orthorhombic Ta5Co(010) surface in Cmmm, 13.3 Å slab by PBEsol → electronic DOS in a window of about ±0.2 eV centered on the Fermi energy 1.048 states/eV per atom
tetragonal PdNiGe in P4/nmm, chromium substitutional on germanium (CrGe), 1 in every 8 substituted by PBEsol → energy of substitution 2.76 eV
PtNiAl2, (110) film, about 8 Å thick, with Fe for the outermost Al by HSEsol → work function Φ 4.83 eV
MgCu2-type LaCo2 by PBEsol+SOC → magnetic moment 0.40 μB per atom
trigonal Sc3HfC2S2(11-20) surface in P3m1, 6.8 Å slab by PET-OMat-S (machine-learned potential) → surface energy per unit area 1.73 J m⁻²
NaBaTa2O6 in C2/m, S substituting for O (site 2 of 2), 1 in 18 by vdW-DF3-opt1 → electronic DOS in a window of about ±0.4 eV centered on the Fermi energy 0.179 states/eV per atom
trigonal Ga2Al4AsSb5 in P3m1, neutral aluminum-site vacancy (VAl) (site 2 of 4), calculated in a cell of 36 atoms by PBEsol (remark: doubtful) → total spin moment m_s of the cell 0.277 μB, largest on-site spin moment 0.037 μB
tetragonal Ta5W4Cu(110) surface in P4/mmm, 9.1 Å slab by WC → theoretical energy gap 0.00 eV
Y2Pt2In in P4/mbm, (100) surface, 11.5 Å film by r2SCAN → work function Φ 3.19 eV
trigonal Ru2CoAg(11-20) surface in P3m1, 8.1 Å slab by PBEsol → mean NN distance 2.489 Å, height difference between the highest and lowest nuclei in the film 7.111 Å, shortest nearest-neighbor distance 2.317 Å
Pt3Se4Te2, vanadium substitutional on platinum (next to 3 Se and 3 Te) in a sheet, 1 in every 9 substituted by LDA → theoretical widest DOS gap near the Fermi level E_F 0.225 eV, theoretical energy of the lowest unoccupied state relative to the highest occupied state 0.000 eV
KHgTlTe in F-43m, As substituting for Te, 1 in 8 by HSE06 → total spin moment m_s of the cell 1 μB, largest on-site spin moment 0.260 μB
orthorhombic Ru2CoNi in Pmmm by BEEF-vdW → magnetic moment 0.34 μB per atom
orthorhombic TiBi2(010) surface in Fddd, 10.1 Å slab by mTASK → work function Φ 3.73 eV
rhombohedral LiNbO3 in R3c by SG4 → theoretical widest DOS gap near the Fermi level E_F 3.518 eV, theoretical energy of the lowest unoccupied state relative to the highest occupied state 3.518 eV; vs lab value: optical gap 3.81 eV (optical absorption)
orthorhombic Nb6Mo5Mn in Immm, neutral antisite manganese on the molybdenum sublattice (MnMo) (site 1 of 3), 24 atoms per supercell, pure elements as reference by SevenNet-l3i5 (machine-learned potential) → energy of formation 0.22 eV
monoclinic MnFePt2Ni8 in C2/m by PET-OMat-S (machine-learned potential) → Voigt–Reuss–Hill shear modulus 90.96 GPa, E_Hill 224.1 GPa, maximum phonon frequency at Γ (simulation cell) 273.6 1/cm, E_mix (ref. MnPtNi4 and FePtNi4, both Cmmm) 0.218 meV/atom, Poisson's ratio (Voigt–Reuss–Hill average) 0.232, speed of sound (longitudinal, polycrystalline) 4.811 km s⁻¹
Mg3SSe2 in Immm, (100) surface, 9.5 Å film by r2SCAN → E_vac − E_CBM 3.48 eV
orthorhombic Zr2Co2Sn in Cmmm by rev-vdW-DF2 → electronic DOS in a window of about ±0.2 eV centered on the Fermi energy 0.834 states/eV per atom
In3AlAsSb3 in P3m1, Sn substituting for Al, 1 in 4 by PBEsol → energy of substitution 0.41 eV
hexagonal Mg3PdAl3Sn2 in P-62m by HSE06 → cell volume per atom 20.0 Å^3/atom
monoclinic Y8IrZn2(110) surface in C2/m, 14.5 Å slab by PBEsol → work function Φ 3.12 eV
tetragonal CaHfV2O8 in I-4m2, neutral vanadium-site vacancy (v_V) (site 1 of 2), calculated in a cell of 36 atoms by PBEsol → total spin moment m_s of the cell 2.999 μB
tetragonal MnIr4Ga3 in I4/mmm, neutral carbon in an interstitial position (C_i), calculated in a cell of 32 atoms by PBEsol → electronic DOS in a window of about ±0.4 eV centered on the Fermi energy 0.384 states/eV per atom, near-E_F spin polarization 40.04 %, total spin moment m_s of the cell 15.72 μB, largest on-site spin moment 3.388 μB